| Formula | Symmetry | Case | Theory | Remark | Formation energy from the elements [eV per atom] | lab value |
|---|---|---|---|---|---|---|
| Ge3 Pb3 Sn2 | Pm | - | DFT-LDA | - | 0.20 | - |
| Al2 Ge1 Pt9 | P-3m1 | - | WC | doubtful: it includes the strain energy of another functional's geometry | -0.57 | - |
| Ag1 Cl2 Cu1 | R3m | - | DFT (PBEsol) | - | -0.44 | - |
| InNbS2Se2 | Pm | - | rev-vdW-DF2 | - | -0.70 | - |
| BiGaSe2Te | P3m1 | - | rev-vdW-DF2 | - | -0.29 | - |
| Ag1 Ti3 | Pm-3n | - | PET-OMat-S (machine-learned potential) | - | 0.00 | - |
| In3Ge | Fm-3m | - | PET-OMat-S (machine-learned potential) | - | 0.11 | - |
| ferroselite (FeSe2) | - | - | DFT (PBEsol) | - | -0.47 | formation enthalpy = -108.7 kJ/mol (powder, 298.15 K, assessed thermochemical data) |
| Cr1 F4 Rb1 | P4/mbm | - | PBE+U | - | -3.10 | - |
| chalcopyrite CdSnAs2 | - | - | SevenNet-l3i5+D3(BJ) (machine-learned potential) | - | -0.09 | formation enthalpy = -60.7 kJ/mol |
| Ni1 Se1 | F-43m | - | rev-vdW-DF2 | - | -0.19 | Ni1 Se1 (phase not stated): formation enthalpy = -14.7 kcal/mol (precipitated) |
| Cd1 Ga1 Mg1 | I-4m2 | - | DFT (PBEsol) | - | 0.15 | - |
| Al3 Au1 Li2 O6 | C2/m | - | SevenNet-l3i5 (machine-learned potential) | - | -2.35 | - |
| Al1 Cu2 Ga1 O4 | C2/m | - | SevenNet-l3i5 (machine-learned potential) | - | -1.70 | - |
| Co1 Cs2 O4 Si1 | Cmc21 | FM ordering | LAK | doubtful: it includes the strain energy of another functional's geometry | -2.27 | - |
| Al3 Cu2 Ni1 | P4/mmm | - | PET-OMat-S (machine-learned potential) | - | -0.35 | - |
| Cr1 N2 Nb1 | P3m1 | - | DFT-LDA | doubtful: it includes the strain energy of another functional's geometry | -0.84 | - |
| Na1 Rb1 Se1 | F-43m | - | DFT (PBEsol) | - | -0.96 | - |
| InGaSeTe | P-6m2 | - | PBE+D3(BJ) | - | -0.35 | - |
| Ag2 Sn1 | R-3m | - | PET-OMAD-S (machine-learned potential) | - | 0.07 | - |
| Al6 Co1 Pt5 | Cmmm | - | DFT (PBEsol) | doubtful: it includes the strain energy of another functional's geometry | -0.87 | - |
| In4 S1 Se2 Te1 | P3m1 | - | PBE+D3(BJ) | - | -0.43 | - |
| Nb1 O6 Ru1 Sr2 | P4/mmm | - | r2SCAN meta-GGA | doubtful: it includes the strain energy of another functional's geometry | -2.70 | - |
| Ge3S4Se2 | P-3m1 | - | PBE+D3(BJ) | - | -0.28 | - |